Simulation summary

formula; symmetry; case; functional; result; experiment
orthorhombic Al6Ge; No. 21; -; r²SCAN; "ρ_calc 3.26 g cm⁻³; decomposition energy ΔEd (compound minus competing phases) 28 meV per atom; cohesive energy (E_coh) 3.60 eV/atom; density of states at the Fermi level 0.33 per eV per atom"; -
triclinic MoFeO3; No. 2; -; r2SCAN+U; "site magnetic moment (max.) 3.38 μB; magnetization 0.00 T; lowest energy among non-FM spin configurations, referenced to FM -71 meV per magnetic atom"; -
(110) tetragonal Th2CrN4 surface; No. 139; treated as non-magnetic; PBEsol; surface energy σ 1.6 J m⁻²; -
monoclinic B2Sb; No. 12; -; the learned potential PET-MAD, at its own relaxed structure and not DFT's; "volume V after geometry optimisation with a machine-learned force field 15.67 Å³/atom; ML-potential energy of formation for structures optimised with the same potential -0.007 eV/atom; energy relative to competing phases from a machine-learning potential at its own optimized geometries 14 meV per atom"; -
cubic magnesium selenide; No. 217; -; r2SCAN+rVV10; bulk modulus B0 37 GPa; MgSe (Fm-3m): bulk modulus = 62.8 GPa (powder, energy-dispersive X-ray diffraction under pressure)
(11-21) hexagonal Pb3Zr8MgC6 surface; No. 193; -; r²SCAN; surface energy σ 1.8 J m⁻²; -
orthorhombic Mn2CrGeC; No. 63; -; r²SCAN; "ρ_calc 6.82 g cm⁻³; decomposition energy ΔEd (compound minus competing phases) 36 meV per atom; cohesive energy (E_coh) 4.37 eV/atom; density of states at the Fermi level 0.40 per eV per atom"; -
Ti2TcO6; C2/m; -; r²SCAN; atomic volume 12 Å³/atom; -
cubic Hg4BiTlS4; No. 216; -; r2SCAN+rVV10; "ρ_calc 5.90 g cm⁻³; decomposition energy ΔEd (compound minus competing phases) 319 meV per atom; cohesive energy (E_coh) 2.00 eV/atom; density of states at the Fermi level 0.03 per eV per atom"; -
Mg2ZrO3; P-4m2; -; PET-MAD, harmonic, on a structure that the potential relaxed and DFT didn't; "lowest zone-center optical phonon frequency (MLIP, imaginary shown as negative) 18 cm-1; ML-potential frequency of the top Gamma-point phonon excluding the LO shift 751 cm-1; lowest phonon frequency at cell-doubling wavevectors from a machine-learning potential (negative if imaginary) -153 cm-1; MLIP minimum phonon frequency ω_min (negative if imaginary, otherwise 0) -153 cm-1; highest phonon frequency from a machine-learned interatomic potential 751 cm-1"; -
monoclinic ScFeO3; No. 8; -; r²SCAN; atomic volume 11 Å³/atom; -
rhombohedral AlCaC2; No. 166; -; r²SCAN; magnetization M 0.0 μ_B/atom; -
orthorhombic SnPdGe; No. 31; -; PBEsol; "ρ_calc 8.36 g cm⁻³; density of states at the Fermi level 0.39 per eV per atom"; -
trigonal Mo2Fe3KO11; No. 150; -; r2SCAN+U; magnetization M 0.0 μ_B/atom; -
BaAg3P; P3m1; -; r²SCAN; magnetization M 0.0 μ_B/atom; -
V2TeSe3; Pm; -; PBEsol+DMFT at 600 K with a fixed double counting; magnetic-ion share of the DMFT DOS at the gap edge where that share is smaller (0 if gapless or if a wide band sets the gap) 0.00 %; -